First-principles data

| Formula | Symmetry | System | Method | Remark | Result | experiment |
|---|---|---|---|---|---|---|
| PtSeO4 | P42/m | - | HSE06 | - | lattice thermal conductivity (LTC) along the highest-LTC direction, HSE06-BTE, 300 K 16.71 W/mK | - |
| triclinic calcium niobium oxide (CaNb4O10) | P1 | temperature: 300 | HSE06 | - | lattice thermal conductivity (LTC) along the highest-LTC direction, HSE06-BTE, 300 K 3.57 W/mK; orientation-averaged phonon thermal conductivity at 300 K excluding phonon-isotope scattering (BTE with the HSE06 hybrid functional) 3.21 W/mK; 4ph share of the total scattering rate of heat-carrying phonons at 300 K (HSE06 phonon BTE) 11.6 %; HSE06 BTE mean free path Λ50 at 50% thermal conductivity accumulation at 300 K 17.3 nm; a-axis lattice thermal conductivity at 300 K (BTE, HSE06) 3.40 W/mK; lattice thermal conductivity along the b axis at 300 K from the Boltzmann transport equation with HSE06 3.53 W/mK | - |
| half-Heusler TiCoSb | F-43m | temperature: 300 | HSE06 | - | lattice thermal conductivity (LTC) along the highest-LTC direction, HSE06-BTE, 300 K 26.87 W/mK; orientation-averaged phonon thermal conductivity at 300 K excluding phonon-isotope scattering (BTE with the HSE06 hybrid functional) 27.55 W/mK; 4ph share of the total scattering rate of heat-carrying phonons at 300 K (HSE06 phonon BTE) 3.0 %; HSE06 BTE mean free path Λ50 at 50% thermal conductivity accumulation at 300 K 83.2 nm; a-axis lattice thermal conductivity at 300 K (BTE, HSE06) 26.87 W/mK; lattice thermal conductivity along the b axis at 300 K from the Boltzmann transport equation with HSE06 26.87 W/mK | thermal conductivity 19 W/(m K) (polycrystal, 295 K) |
| Ni2Mn3O8 | C2/m | temperature: 300 | HSE06 | without scattering by spins | lattice thermal conductivity (LTC) along the highest-LTC direction, HSE06-BTE, 300 K 31.57 W/mK; orientation-averaged phonon thermal conductivity at 300 K excluding phonon-isotope scattering (BTE with the HSE06 hybrid functional) 26.08 W/mK; a-axis lattice thermal conductivity at 300 K (BTE, HSE06) 16.28 W/mK; lattice thermal conductivity along the b axis at 300 K from the Boltzmann transport equation with HSE06 29.48 W/mK; c-axis lattice thermal conductivity at 300 K from the Boltzmann transport equation with HSE06 30.93 W/mK | - |
| rhombohedral magnesium mercury selenide (Mg4HgSe5) | R3m | - | HSE06 | - | lattice thermal conductivity (LTC) along the highest-LTC direction, HSE06-BTE, 300 K 6.50 W/mK; HSE06 isotope effect P = κ_pure/κ_nat − 1 on the lattice thermal conductivity at 300 K 5.0 % | - |
| Ho2O2S | P-3m1 | - | HSE06 | - | lattice thermal conductivity (LTC) along the highest-LTC direction, HSE06-BTE, 300 K 16.52 W/mK | - |
| monoclinic GeLa2MgO6 | P21/c | temperature: 300 | HSE06 | - | lattice thermal conductivity (LTC) along the highest-LTC direction, HSE06-BTE, 300 K 4.80 W/mK; orientation-averaged phonon thermal conductivity at 300 K excluding phonon-isotope scattering (BTE with the HSE06 hybrid functional) 4.30 W/mK; 4ph share of the total scattering rate of heat-carrying phonons at 300 K (HSE06 phonon BTE) 7.0 %; HSE06 BTE mean free path Λ50 at 50% thermal conductivity accumulation at 300 K 39.8 nm; a-axis lattice thermal conductivity at 300 K (BTE, HSE06) 4.79 W/mK; lattice thermal conductivity along the b axis at 300 K from the Boltzmann transport equation with HSE06 4.30 W/mK | - |
| BiGaO3 | Pcca | - | HSE06 | - | lattice thermal conductivity (LTC) along the highest-LTC direction, HSE06-BTE, 300 K 4.32 W/mK | - |
| tetragonal Ag2BGaSe4 | I-4 | - | HSE06 | - | lattice thermal conductivity (LTC) along the highest-LTC direction, HSE06-BTE, 300 K 0.94 W/mK | - |
| rhombohedral mercury cadmium telluride (HgCdTe2) | R3m | temperature: 300 | HSE06 | - | lattice thermal conductivity (LTC) along the highest-LTC direction, HSE06-BTE, 300 K 1.96 W/mK; orientation-averaged phonon thermal conductivity at 300 K excluding phonon-isotope scattering (BTE with the HSE06 hybrid functional) 1.89 W/mK; 4ph share of the total scattering rate of heat-carrying phonons at 300 K (HSE06 phonon BTE) 33.0 %; HSE06 BTE mean free path Λ50 at 50% thermal conductivity accumulation at 300 K 58.2 nm; a-axis lattice thermal conductivity at 300 K (BTE, HSE06) 1.96 W/mK; lattice thermal conductivity along the b axis at 300 K from the Boltzmann transport equation with HSE06 1.96 W/mK | - |
| rhombohedral barium zirconium oxide (Ba2Zr7O16) | R-3 | - | HSE06 | - | lattice thermal conductivity (LTC) along the highest-LTC direction, HSE06-BTE, 300 K 5.66 W/mK | - |
| LiInS2 | Pna21 | temperature: 300 | HSE06 | - | lattice thermal conductivity (LTC) along the highest-LTC direction, HSE06-BTE, 300 K 7.51 W/mK; orientation-averaged phonon thermal conductivity at 300 K excluding phonon-isotope scattering (BTE with the HSE06 hybrid functional) 6.68 W/mK; 4ph share of the total scattering rate of heat-carrying phonons at 300 K (HSE06 phonon BTE) 10.9 %; HSE06 BTE mean free path Λ50 at 50% thermal conductivity accumulation at 300 K 90.9 nm; a-axis lattice thermal conductivity at 300 K (BTE, HSE06) 6.33 W/mK; lattice thermal conductivity along the b axis at 300 K from the Boltzmann transport equation with HSE06 6.06 W/mK | thermal conductivity 0.076 W/(cm K), or 7.6 W/(m K) |
| monoclinic Mg6S5Se | C2/m | - | HSE06 | - | lattice thermal conductivity (LTC) along the highest-LTC direction, HSE06-BTE, 300 K 6.32 W/mK | - |
| ZrSi2O6 | C2/c | - | HSE06 | - | lattice thermal conductivity (LTC) along the highest-LTC direction, HSE06-BTE, 300 K 12.92 W/mK | - |
| half-Heusler TiPtGe | F-43m | - | HSE06 | - | lattice thermal conductivity (LTC) along the highest-LTC direction, HSE06-BTE, 300 K 30.16 W/mK | - |
| tetragonal copper mercury gallium sulfide (CuHg2GaS4) | I-4 | - | HSE06 | - | lattice thermal conductivity (LTC) along the highest-LTC direction, HSE06-BTE, 300 K 1.49 W/mK | - |
| chalcopyrite CuInSe2 | I-42d | temperature: 300 | HSE06 | - | lattice thermal conductivity (LTC) along the highest-LTC direction, HSE06-BTE, 300 K 7.27 W/mK; orientation-averaged phonon thermal conductivity at 300 K excluding phonon-isotope scattering (BTE with the HSE06 hybrid functional) 6.89 W/mK; 4ph share of the total scattering rate of heat-carrying phonons at 300 K (HSE06 phonon BTE) 20.4 %; HSE06 BTE mean free path Λ50 at 50% thermal conductivity accumulation at 300 K 295.1 nm; a-axis lattice thermal conductivity at 300 K (BTE, HSE06) 6.64 W/mK; lattice thermal conductivity along the b axis at 300 K from the Boltzmann transport equation with HSE06 6.64 W/mK | thermal conductivity 0.09 W/(cm K) (chalcopyrite) |
| MgCd2O3 | Cmc21 | temperature: 300 | HSE06 | - | lattice thermal conductivity (LTC) along the highest-LTC direction, HSE06-BTE, 300 K 13.23 W/mK; orientation-averaged phonon thermal conductivity at 300 K excluding phonon-isotope scattering (BTE with the HSE06 hybrid functional) 11.38 W/mK; 4ph share of the total scattering rate of heat-carrying phonons at 300 K (HSE06 phonon BTE) 8.0 %; HSE06 BTE mean free path Λ50 at 50% thermal conductivity accumulation at 300 K 109.7 nm; a-axis lattice thermal conductivity at 300 K (BTE, HSE06) 9.05 W/mK; lattice thermal conductivity along the b axis at 300 K from the Boltzmann transport equation with HSE06 10.83 W/mK | - |
| tetragonal P4SiSnZn2 | I-4 | - | HSE06 | - | lattice thermal conductivity (LTC) along the highest-LTC direction, HSE06-BTE, 300 K 28.44 W/mK | - |
| orthorhombic strontium gallium telluride (SrGa2Te4) | Cccm | - | HSE06 | - | lattice thermal conductivity (LTC) along the highest-LTC direction, HSE06-BTE, 300 K 2.12 W/mK | - |
| FeAsTe | P21/c | temperature: 300 | HSE06 | - | lattice thermal conductivity (LTC) along the highest-LTC direction, HSE06-BTE, 300 K 24.92 W/mK; orientation-averaged phonon thermal conductivity at 300 K excluding phonon-isotope scattering (BTE with the HSE06 hybrid functional) 23.29 W/mK; 4ph share of the total scattering rate of heat-carrying phonons at 300 K (HSE06 phonon BTE) 1.7 %; HSE06 BTE mean free path Λ50 at 50% thermal conductivity accumulation at 300 K 114.0 nm; a-axis lattice thermal conductivity at 300 K (BTE, HSE06) 21.73 W/mK; lattice thermal conductivity along the b axis at 300 K from the Boltzmann transport equation with HSE06 22.37 W/mK | - |
| orthorhombic lithium yttrium sulfide (Li5YS4) | Immm | temperature: 300 | HSE06 | - | lattice thermal conductivity (LTC) along the highest-LTC direction, HSE06-BTE, 300 K 6.16 W/mK; orientation-averaged phonon thermal conductivity at 300 K excluding phonon-isotope scattering (BTE with the HSE06 hybrid functional) 4.27 W/mK; 4ph share of the total scattering rate of heat-carrying phonons at 300 K (HSE06 phonon BTE) 8.1 %; HSE06 BTE mean free path Λ50 at 50% thermal conductivity accumulation at 300 K 20.8 nm; a-axis lattice thermal conductivity at 300 K (BTE, HSE06) 6.16 W/mK; lattice thermal conductivity along the b axis at 300 K from the Boltzmann transport equation with HSE06 3.26 W/mK | - |
| orthorhombic lanthanum gallium oxide (La3GaO6) | Cmc21 | - | HSE06 | - | lattice thermal conductivity (LTC) along the highest-LTC direction, HSE06-BTE, 300 K 3.56 W/mK | - |